Within DFT (PBEsol), MoSbAs (C2/m) is found to have an average volume per atom of 19.1 Å³/atom. Within PET-OMAD-S (machine-learned potential), KTlS3 (Cmc21) is found to have an average volume per atom of 25.4 Å³/atom. PtSeO$_4$ (I-4) was studied in MACE-MPA-0 (machine-learned potential), where its average volume per atom equals 14.9 Å³/atom. In the lab, Bi2O3 (P21/c) at ambient pressure shows a volume of 16.47 Å³/atom (diffraction). Within PET-OMat-S (machine-learned potential), alpha-bismuth(III) oxide (P2$_1$/c) (at 5 GPa) is found to have an average volume per atom of 15.9 Å³/atom. NiSiO3 (R-3) was studied in r2SCAN+rVV10, where its average volume per atom equals 8.6 Å³/atom. As measured, unstrained SiO2 (P42/mnm) has a volume of 7.77 Å³/atom (diffraction). rutile-type silicon dioxide (-2% uniaxial strain along [100]) was studied in mBEEF, where its average volume per atom equals 7.7 Å³/atom. VPtAl2 (P4/mmm) was studied in DFT-LDA, where its average volume per atom equals 13.8 Å³/atom. Within revPBE0, RuGa$_2$ (Fddd) is found to have an average volume per atom of 14.1 Å³/atom. When GaNbO4 (C2) is measured, the volume is 12.59 Å³/atom (diffraction). Within DFT (PBEsol), GaNbO$_4$ (gallium niobate) (F-43m) is found to have an average volume per atom of 25.0 Å³/atom. LaSeO3F (P21/m) was studied in SevenNet-l3i5+D3(BJ) (machine-learned potential), where its average volume per atom equals 19.2 Å³/atom. PbSnSSe (P2$_1$/m) was studied in hybrid DFT (HSE06), where its average volume per atom equals 27.7 Å³/atom. Within DFT (r2SCAN), BeCdSe$_2$ (P-4m2) (+1% biaxial strain in the (001) plane) is found to have an average volume per atom of 22.7 Å³/atom. HfCr$_2$SiC$_4$ (P3m1) was studied in hybrid DFT (HSE06), where its average volume per atom equals 11.4 Å³/atom. Na$_2$LiTlI$_4$ (Cmmm) (+1% biaxial strain in the (010) plane) was studied in DFT-LDA, where its average volume per atom equals 31.5 Å³/atom. In the lab, CaAl2Ge2 (P-3m1) shows a volume of 21.68 Å³/atom (293 K, diffraction). Within PET-MAD-S 1.6 (machine-learned potential), CaAl$_2$Ge$_2$ (C2/m) is found to have an average volume per atom of 21.6 Å³/atom. V$_5$Ni (P2/m) (+1% biaxial strain in the (001) plane) was studied in PET-OMat-S (machine-learned potential), where its average volume per atom equals 13.1 Å³/atom. Within DFT (r2SCAN), AuCu2SbS4 (I-42m) is found to have an average volume per atom of 20.6 Å³/atom. Nb$_2$SbAu$_9$ (P-3m1) was studied in DFT (r2SCAN), where its average volume per atom equals 18.5 Å³/atom. Within r2SCAN+SOC, Hf$_2$Ti$_2$CN (Cmmm) is found to have an average volume per atom of 14.2 Å³/atom. Experiment gives SrAg (Pnma) a volume of 31.64 Å³/atom (diffraction). SrAg (R-3m) was studied in HISS+SOC, where its average volume per atom equals 37.9 Å³/atom. Within hybrid DFT (HSE06), SrCdCu$_4$O$_6$ (Pmm2) is found to have an average volume per atom of 12.7 Å³/atom. Within MACE-MPA-0 (machine-learned potential), MgRh2NiC (P4/mmm) (-2.4% biaxial strain in the (110) plane) is found to have an average volume per atom of 12.1 Å³/atom. Fr$_2$K$_2$BrCl$_3$ (Pm) was studied in DFT (PBEsol), where its average volume per atom equals 37.9 Å³/atom. Within rev-vdW-DF2, Hf$_3$Te$_2$ (I4/mmm) is found to have an average volume per atom of 25.1 Å³/atom. Within DFT (r2SCAN), LuInSe$_2$ (R3m) is found to have an average volume per atom of 27.6 Å³/atom. β-krypton difluoride was studied in r2SCAN+rVV10, where its average volume per atom equals 19.2 Å³/atom. In the lab, ZnSe (F-43m) shows a volume of 22.76 Å³/atom (diffraction). ZnSe (zinc(II) selenide) was studied in TM, where its average volume per atom equals 22.3 Å³/atom. Within DFT (r2SCAN), ordered Al$_{0.875}$In$_{0.125}$ (Fm-3m) is found to have an average volume per atom of 17.1 Å³/atom. Within DFT (PBEsol), Y$_3$RuAl$_3$Sn$_2$ (P-62m) is found to have an average volume per atom of 21.3 Å³/atom. Mn2BiSe (C2/m) was studied in DFT (r2SCAN), where its average volume per atom equals 22.4 Å³/atom. Fr$_6$Se$_2$IBr (P-6m2) (+2% biaxial strain in the (0001) plane) was studied in PET-MAD-S 1.6 (machine-learned potential), where its average volume per atom equals 61.9 Å³/atom. Within DFT (PBEsol), ReAl5 (Amm2) is found to have an average volume per atom of 14.8 Å³/atom.